Simulation summary

Within optB88-vdW, Ge2 O12 Si1 Sn3 [P2] (remark: doubtful: it includes the strain energy of another functional's geometry) is found to have an energy of mixing from SnSiO4 and SnGeO4 in the P2 structure of 5.216 meV/atom.

ordered Cd0.75Hg0.25Te [Pm] was studied in PBE0@PBE, where its computed widest gap near the Fermi level equals 1.843 eV and its computed gap between filled and empty levels equals 1.843 eV. In the lab, Cd0.75Hg0.25Te (alloy, F-43m) shows an optical gap of 1.03 eV (film, electrodeposited, annealed at 300 C, optical absorption).

A substitutional Se impurity at the C site (SeC) in hexagonal WC [P-6m2] (doped at 1 in 18, biaxially strained by -3% in the (0001) plane) was studied in LAK (remark: doubtful: it includes the strain energy of another functional's geometry), where its substitution energy equals 5.20 eV.

A sheet of r-BN [R3m] (5 layers) was studied in DFT-PBEsol (remark: doubtful), where its ionization energy equals 5.38 eV.

Within DFT-PBEsol, a (11-20)-oriented film of Al2 Si2 Sr1 (around 8 Å in thickness, indices relative to the ordered structure's axes, outermost Sr exchanged for Y) is found to have a work function of 3.90 eV.

massicot (PbO) was studied in DFT (LDA), where its volume equals 18.2 Å³/atom. Experimentally, it has a volume of 19.08 Å³/atom (diffraction).

Within DFT (LDA), the Al2 As1 Ga3 Sb4(010) surface [Cm] (film 8.6 angstroms in thickness) is found to have an ionization energy of 4.88 eV.

the ordered Ge0.2Si0.8(100) surface [C2/m] (film thickness: 16.9 Å, termination: H) was studied in DFT (LDA), where its electron affinity equals 3.78 eV.